Computed values

Zr4MoPd (P4/mmm)
functional: vdW-DF3-opt1
D(E) averaged from about 0.2 eV below to about 0.2 eV above EF: 1.225 states/eV per atom

AuLiCu2 (P4/mmm)
functional: HSE06
D(E) averaged from about 0.2 eV below to about 0.2 eV above EF: 0.241 states/eV per atom
average electron speed at the Fermi level: 10.16 10⁵ m/s
Voigt–Reuss–Hill shear modulus: 36.14 GPa
Young's modulus E in the Hill approximation: 96.15 GPa
elastic tensor component C11: 116.9 GPa
elastic tensor component C12: 73.92 GPa

scandium indium sulfide ScIn₃S₆ (R3, No. 146)
functional: PBEsol
calculated lowest direct band-gap energy E_dir: 1.556 eV

KAsTe₂ (R3m, No. 160)
functional: PBEsol
volume per atom: 31 Å³ per atom

Ti2ZnPb (P4/mmm)
functional: r²SCAN+rVV10
D(E) averaged from about 0.2 eV below to about 0.2 eV above EF: 0.687 states/eV per atom
average electron speed at the Fermi level: 3.963 10⁵ m/s

Mg₂TiSn intermetallic (P4/mmm, No. 123)
functional: PBEsol
minimum optical phonon frequency ω_min at the Γ point (imaginary modes negative): 160.8 cm^-1
phonon resistivity ρph perpendicular to c at T = 300 K: 17.29 micro-ohm cm
ρc (phonon-limited, 300 K): 19.49 micro-ohm cm
EPC constant λ: 0.236
electronic mean free path at T = 300 K: 9.733 nm

Ir2CdAl (P4/mmm)
functional: PBEsol+SOC
D(E) averaged from about 0.2 eV below to about 0.2 eV above EF: 0.430 states/eV per atom

Lu₂Si₂O₇ (lutetium disilicate) (C2/m, No. 12)
functional: PBEsol
formation energy per atom: -3.3 eV/atom

beryllium palladium oxide Be₂PdO₄ (Cmmm, No. 65)
functional: CAM-B3LYP
calculated electronic band gap: 6.5 eV

Pb₃GeSSe₃ (Cm, No. 8), with the lattice vectors of Pb₃SnSSe₃
functional: PBEsol
minimum optical phonon frequency ω_min at the Γ point (imaginary modes negative): -42.13 cm^-1

potassium scandium oxide KScO₂ (P6₃/mmc, No. 194)
functional: SCAN+rVV10
volume per atom: 14 Å³ per atom

FeSn₂ (iron distannide) (P4/mmm, No. 123)
functional: PET-OMat-S (machine-learned potential)
volume per atom: 20 Å³ per atom
expt.: FeSn2 (I4/mcm): volume = 18.92 Å³/atom (295 K, diffraction)

CdIn2S4 (I-4), on the lattice of CdGa2S4
functional: HSE06@PBE
calculated electronic band gap: 2.4 eV
expt.: unstrained CdIn2S4 (Fd-3m): band gap = 2.28 eV (300 K, indirect, absorption)

barium scandium copper selenide BaScCuSe₃ (Cmcm, No. 63)
functional: r2SCAN
electron effective mass: 0.68 m₀

MgZr3 (Pmm2)
functional: PBEsol
minimum optical phonon frequency ω_min at the Γ point (imaginary modes negative): 61.26 cm^-1
EPC constant λ: 0.800
electronic mean free path at T = 300 K: 1.835 nm

ordered Rb₀.₅K₀.₅CaAs (P4mm, No. 99)
functional: r2SCAN
lattice parameter along the a axis: 5.134 Å
c-axis length: 7.813 Å
density ρ: 2.859 g/cm^3
mean nearest-neighbor separation: 3.109 Å